We ran SevenNet-l3i5 (machine-learned potential) on Al2AsN (Cm) and found that its volume per atom is 16 Å³ per atom. When BaAl4 (I4/mmm) is calculated with revPBE, the volume per atom is 24 Å³ per atom. We ran GGA-PBE on InGaNSb (Pmm2) and found that its formation energy is 0.1 eV atom⁻¹. When tetragonal perovskite SrRuO3 (I4/mcm) is calculated with WC, the DOS within ~0.2 eV of EF is 0.486 states/eV per atom, the spin polarization around the Fermi energy is -23.54 % and the largest local magnetic moment (spin contribution) is 1.152 μ_B. When SrRuO3 (Pnma) is measured, the ordered moment is 1.4 μB (for Ru, neutron powder diffraction). We ran LAK on CdZnO2 (P3m1) and found that its calculated band gap is 0.4 eV. When In2Ga2AlP5 (R3m) (at 1.5 GPa) is calculated with GGA-PBE, the unit-cell edge length a is 3.994 Å, the unit-cell parameter c is 49.09 Å, the crystallographic density Dx is 4.047 g/cm³, the avg. NN distance rNN is 2.403 Å, the min. Ga–1NN distance is 2.361 Å and the longest Ga–X distance (X = first-shell neighbor) is 2.423 Å. When TaNbP2 (Pmm2) (+0.8% uniaxial strain along [010]) is calculated with GGA-PBE, the longest Ta–X distance (X = first-shell neighbor) is 2.549 Å and the mean transverse strain ε_trans is -0.299 %. When low cristobalite (SiO2) is calculated with GGA-PBEsol, the volume per atom is 15 Å³ per atom. Measurements on it find a volume of 14.35 Å³/atom (diffraction). We ran SevenNet-l3i5 (machine-learned potential) on Au2PbPSb (Amm2) and found that its volume per atom is 26 Å³ per atom. We ran MACE-MPA-0 (machine-learned potential) on ZrHfO4 (P2_1/m) and found that its formation energy is -3.6 eV atom⁻¹. When YScGaN3 (P3m1) is calculated with PET-OMat-S (machine-learned potential), the bulk modulus is 174 GPa. When a freestanding sheet of HfSn3Se6S2 is calculated with GGA-PBEsol, the CBM depth below vacuum is 5.8 eV. We ran PET-OMat-S (machine-learned potential) on a freestanding sheet of VPtSe4 and found that its average in-plane Young's modulus Y2D is 42.14 N/m. We ran GGA-PBE on CoPd3B2 (Fmm2) and found that its volume per atom is 11 Å³ per atom. When Al7InN4P4 (Cm) (+3% biaxial strain in the (010) plane) is calculated with PET-MAD-S 1.6 (machine-learned potential), the volume per atom is 16 Å³ per atom. When Zn3Mn4O6F6 (I-43m) is calculated with r²SCAN, the largest local magnetic moment (spin contribution) is 3.950 μ_B. We ran GGA-PBEsol on Fe3CoNi (Fmm2) (-2.4% biaxial strain in the (100) plane) and found that its longest Co–X distance (X = first-shell neighbor) is 2.425 Å and its ε⊥ (normal to the (100) plane) is 4.262 %. When Hf3Nb2WN6 (Cmmm) is calculated with GGA-PBEsol, the volume per atom is 11 Å³ per atom. When wurtzite CdTe (P63mc) (started as Cmc21) is calculated with PBEsol+D3(BJ), the calculated band gap is 0.9 eV. Measurements on CdTe (P63mc) find a band gap of 1.47 eV (film, UV-Vis absorption). We ran GGA-PBEsol on CdHgZnS3 (P3m1) and found that its unit-cell edge length a is 4.016 Å, its unit-cell parameter c is 9.925 Å, its crystallographic density Dx is 5.686 g/cm³, its avg. NN distance rNN is 2.425 Å, its min. Cd–1NN distance is 2.502 Å and its longest Cd–X distance (X = first-shell neighbor) is 2.522 Å. When Zr2RhGa (Pmmm) is calculated with LDA, the DOS within ~0.2 eV of EF is 0.894 states/eV per atom and the average Fermi velocity is 3.620 10⁵ m/s. When a freestanding sheet of Sn3MgO4 (+0.75% biaxial strain in its plane) is calculated with GGA-PBEsol (remark: doubtful), the min. Sn–1NN distance is 2.192 Å. We ran PET-OMAD-S (machine-learned potential) on AuScSe2 (P3m1) (+2.4% biaxial strain in the (11-20) plane) and found that its volume per atom is 26 Å³ per atom. When Cu2NiSn (F-43m) is calculated with WC, the DOS within ~0.2 eV of EF is 0.370 states/eV per atom and the average Fermi velocity is 8.718 10⁵ m/s. We ran GGA-PBEsol on Nb2AsP (Imm2) (-2.25% biaxial strain in the (001) plane, other dimensions held) and found that its avg. NN distance rNN is 2.502 Å, its min. P–1NN distance is 2.482 Å and its longest P–X distance (X = first-shell neighbor) is 2.502 Å. We ran PBE0@PBE on KBiHf2O6 (Pmm2) and found that its calculated band gap is 5.4 eV. When TlPbI3 (Pm-3m) (at 4 GPa) is calculated with GGA-PBE, the me* is 0.11 m0. When MgZn3O4 (P3m1) (+1% biaxial strain in the (0001) plane) is calculated with GGA-PBEsol, the volume per atom is 12 Å³ per atom. We ran GGA-PBEsol on Ti3Mo3Si5 (Cm) and found that its unit-cell edge length a is 6.228 Å, its length of lattice vector b is 9.933 Å, its unit-cell parameter c is 6.162 Å, its crystallographic density Dx is 5.149 g/cm³, its avg. NN distance rNN is 2.390 Å and its conventional unit cell angle β is 104.6 degrees. When W4PtSi7 (Amm2) (at 4 GPa) is calculated with LDA, the DOS within ~0.4 eV of EF is 0.430 states/eV per atom. When baddeleyite TiO2 is calculated with PET-OMat-S (machine-learned potential), the shear modulus (VRH average) is 80.16 GPa, the VRH Young's modulus is 202.8 GPa, the VRH Poisson's ratio is 0.265, the vL (polycrystal) is 7.522 km/s, the shear sound speed (polycrystalline) is 4.253 km/s and the Debye characteristic temperature from elastic data is 654.2 K. In the lab, TiO2 (P42/mnm) shows a longitudinal speed of sound of 9.26 km/s (Voigt-Reuss-Hill average of measured elastic constants). In the lab, TiO2 (phase not stated) shows a Young's modulus of 290 GPa (ceramic), a Poisson's ratio of 0.27 and a transverse speed of sound of 5.13 km/s (298 K). In the lab, TiO2 (rutile, P42/mnm) shows a shear modulus of 108.1 GPa and a Debye temperature of 781 K (from elastic constants, averaged acoustic velocities). We ran SCAN on BaCaNb2O6 (P4/mmm) (+1.5% biaxial strain in the (110) plane) and found that its DOS within ~0.2 eV of EF is 0.256 states/eV per atom.